Calculated properties

* NbW₂Al (space group P4/mmm): PET-MAD-S 1.6 (machine-learned potential) atomic volume 16 A^3/atom
* GePbC (space group I4₁md): PBEsol (remark: doubtful: the cell's symmetry or starting geometry may have kept it from a lower structure) atomic volume 20 A^3/atom
* triiron aluminide (space group Pm3̄n): MACE-MPA-0 (machine-learned potential) atomic volume 12 A^3/atom
* 3R-niobium disulfide: HSE06+D3(BJ) atomic volume 18 A^3/atom
* Y4PdPtAl2 (space group Pmm2), 2 + 2 superlattice: PBEsol atomic volume 23 A^3/atom
* La2Ir2AlGa2 (space group Cm): PBEsol atomic volume 20 A^3/atom
* Ti₄MnCr (space group Cmmm), 1 + 1 superlattice: TPSS atomic volume 14 A^3/atom
* Ba₃PtAu₈ (space group R3̄m): PBEsol atomic volume 22 A^3/atom
* Mg4NiPdAl2 (space group P-6m2), 3 + 3 superlattice: MACE-MPA-0 (machine-learned potential) atomic volume 18 A^3/atom
* TaNbN₂ (space group Pmma), 3 + 3 superlattice: HISS atomic volume 10 A^3/atom
* Mg₂Zn₂S₂SeTe (space group Pmm2), 1 + 1 superlattice: PET-OMat-S (machine-learned potential) atomic volume 25 A^3/atom
* RuWCo2 (space group Pmm2), 3 + 3 superlattice: PBEsol atomic volume 12 A^3/atom
* Ag₂PbS₃ (space group Cmc2₁): PBEsol atomic volume 25 A^3/atom
* LiCu₂Pd₂In (space group P4̄m2), 2 + 2 superlattice: r²SCAN atomic volume 16 A^3/atom
* marcasite osmium dinitride: HSEsol atomic volume 9 A^3/atom
* MoFe3Co (space group Cm): EAM (force field) atomic volume 12 A^3/atom
* LaAg2AlIn (space group I4mm), 3 + 3 superlattice: TM atomic volume 22 A^3/atom
* ZrTiSiGe (space group Pmmm), 1 + 1 superlattice: PBEsol atomic volume 16 A^3/atom
* BaAgS₂ (space group Cmcm): HSE12+SOC atomic volume 26 A^3/atom
* FeB-type titanium monoboride: r²SCAN atomic volume 11 A^3/atom [expt.: volume = 10.67 Å³/atom (diffraction)]
* Sr2Ni4GaGe (space group P21/m), 2 + 2 superlattice: PBEsol atomic volume 19 A^3/atom
* strontium titanate (space group Amm2): SevenNet-l3i5 (machine-learned potential) atomic volume 12 A^3/atom [expt.: SrTiO3 (Pm-3m): volume = 11.91 Å³/atom (diffraction)]
* Al2SeSCl2 (space group Pm): PET-OMAD-S+D3(BJ) (machine-learned potential) atomic volume 23 A^3/atom
* Cr₂Mn₃In (space group P4/mmm): r²SCAN atomic volume 12 A^3/atom